When SiC (P63mc) is measured, the band gap is 3.2 eV (2H). Calculations on 2H-SiC (P6₃mc, #186) with HSE06@PBE yield a calculated band gap of 3.20 eV.
Calculations on a (112̄0)-oriented trigonal SrCd₂Sb₂ surface (P3̄m1, #164) (film thickness 7.1 Å) with r²SCAN yield a calculated smallest direct gap of 0.715 eV.
With r²SCAN, we obtain for a Sn atom occupying a P lattice site in hexagonal Li₃P (1-in-18 doping, with +2% equibiaxial strain parallel to (0001)) (remark: doubtful: it includes the strain energy of another functional's geometry) a substitution energy of 2.63 eV.
Calculations on a (112̄0)-oriented rhombohedral NaNbO₃ surface (R3c, #161) (film thickness 11.0 Å) with PBEsol yield a surface energy of 0.94 J/m2.
Calculations on tetragonal BaSrHfTiO₆ (I4̄, #82) with PBE (remark: doubtful) yield a hole mass (harmonic mean over directions) of 1.375 m_e.
Calculations on monoclinic TaAsP (C2/m, #12) with r2SCAN+rVV10 yield a density of states within about 0.2 eV of the Fermi level of 0.084 states/eV per atom.
With r2SCAN+rVV10, we obtain for a sheet of W2S3Te (Pmn21) (1 layer) (remark: doubtful) an electron affinity of 3.29 eV.
Calculations on cubic NbO (Pm3̄m, #221) with PBEsol yield a density of states within about 0.4 eV of the Fermi level of 0.392 states/eV per atom.
As measured, LiNbO3 (R3c) has a = 5.148, c = 13.863 Å (hexagonal axes) and a density of 4.65 g/cm³ (single crystal, 298 K). Calculations on ferroelectric LiNbO₃ (R3c, #161) with LDA yield a lattice constant a of 5.072 Å, a lattice constant c of 13.69 Å, a density of 4.830 g/cm³, a mean distance to the nearest neighbour of 1.908 Å and a mean distance from Nb to its 6 nearest neighbours of 1.982 Å.
Measurements on GaTe (P63/mmc) find a smallest direct gap of 1.45 eV (film, optical transmission). With HSE06@PBE, we obtain for a sheet of rhombohedral GaTe (R3m, #160) (thickness 1 layer) a calculated smallest direct gap of 2.634 eV.
Calculations on a neutral Ge vacancy (site 1 of 4) in SiGe (P3m1) (32-atom cell) with PBEsol yield a mean outward shift of the defect site's first shell of neighbours of -0.177 Å and a largest shift of a host atom of 0.225 Å.
With PBE0@PBE, we obtain for a (0 1 0)-oriented orthorhombic GaAlN₂ surface (Pmc2₁, #26) (film thickness 10.9 Å) an ionization energy of 7.08 eV.
As measured, MgZn3O4 (alloy, P63mc) has a band gap of 3.83 eV (film, optical absorption). Calculations on a Ga atom occupying a Zn lattice site (site 2 of 3) in trigonal MgZn₃O₄ (P3m1, #156) (1-in-12 doping, with -2% equibiaxial strain parallel to (0001)) with PBEsol yield a calculated widest gap near the Fermi level of 0.993 eV and a calculated gap between filled and empty levels of 0.000 eV.
With LDA, we obtain for a sheet of In4TeSeS2 (Pm) (1 layer) a mean electron mass of 0.19 m_e.
With PBE+D3(BJ), we obtain for a neutral Cl monovacancy in beta-MgCl₂ (27-atom supercell) a net spin moment of the cell of 1 μB and a largest spin moment on one atom of 0.042 μB.
Measurements on the (0001) surface of Os (P63/mmc) find a work function of 5.6 eV (single crystal, (0001) face, clean surface, photoemission). With PBE, we obtain for a (0001)-oriented hcp Os surface (film thickness 13.0 Å) a work function of 5.33 eV.
Calculations on a (112̄0)-oriented trigonal In₂BPSb₂ surface (P3m1, #156) (film thickness 8.4 Å) with PBE yield a mean distance to the nearest neighbour of 2.426 Å, a distance between the film's outermost nuclei of 7.556 Å and a shortest distance between two atoms of 2.258 Å.
Calculations on Sn4GeS3Te2 (R3m) with HSE06 (remark: doubtful: the step to a band edge, which was taken from another method's bands, may not hold here) yield a calculated band gap of 0.00 eV.
Calculations on a Ta atom occupying a Nb lattice site in a sheet of NbReS₄ (16.7% Ta substitution) with HSE06@PBE yield a calculated widest gap near the Fermi level of 1.969 eV and a calculated gap between filled and empty levels of 1.969 eV.
Calculations on a (112̄0)-oriented trigonal Ga₂PSb surface (P3m1, #156) (film thickness 4.1 Å) with PBEsol yield a calculated band gap of 1.48 eV.
With HSE03, we obtain for a neutral Se monovacancy (next to 1 Ga and 2 In) in a sheet of InGaSe₂ (48-atom supercell) (remark: doubtful) an ionization energy of 5.56 eV.
Calculations on a (101̄0)-oriented trigonal HfTa₂C₃ surface (P3̄m1, #164) (film thickness 8.3 Å) with PBEsol yield a work function of 4.52 eV.
In experiments on Zr (α, P63/mmc), the work function is 4.05 eV. Calculations on a (0001)-oriented alpha-Zr surface (film thickness 10.3 Å) with revPBE yield a work function of 4.04 eV.
With PBE, we obtain for monoclinic Pb₃Se₂Te (C2/m, #12) a volume of 31.7 Å³/atom.
Calculations on a neutral S monovacancy (site 3 of 3) in trigonal Hg₆S₃Se₂Te (P3m1, #156) (36-atom supercell) with PBE+D4 yield a calculated gap between filled and empty levels of 0.000 eV.
Calculations on a (112̄0)-oriented hexagonal WSiC₂ surface (P6₃mc, #186) (film thickness 7.7 Å) with PW91 yield a work function of 4.71 eV.
With HSE06, we obtain for a (112̄0)-oriented rhombohedral In₂Ga₃As₄Sb surface (R3m, #160) (film thickness 8.4 Å) a calculated smallest direct gap of 1.631 eV.
With PET-OMat-S (machine-learned potential), we obtain for a neutral Se-on-W antisite in WMoSe2Te2 (P3m1) (24-atom cell, from the pure elements) (remark: doubtful: it includes the strain energy of another functional's geometry) a defect formation energy of 3.21 eV.
When CdO (Fm-3m) is measured, the mean surface energy is 0.5 J/m² (rough surface enthalpy from heat of dissolution of powder, heat of solution calorimetry). With CHGNet 0.3.0 (machine-learned potential), we obtain for a (0 0 1)-oriented tetragonal CdO surface (P4₂/mnm, #136) (film thickness 5.4 Å) a surface energy of 0.67 J/m2.
With PBE+D4, we obtain for triclinic In₄B₂As₅P (P1, #1) (remark: doubtful: it includes the strain energy of another functional's geometry) an energy of formation of 0.02 eV/atom.
With r2SCAN+D3(BJ), we obtain for K2SeBr3Cl3 (R-3m) a volume of 28.7 Å³/atom.
Calculations on a sheet of BiSbTe3 (R3m) (3 layers) with PBE+D3(BJ) (remark: doubtful) yield an electron affinity of 4.43 eV.